How well do first-principles methods describe C6H15ClN4O2 (P1)?

Volume
- lab: 8.69 Å³/atom (293 K, diffraction)
- calculated, r2SCAN+rVV10: 8.31 Å³/atom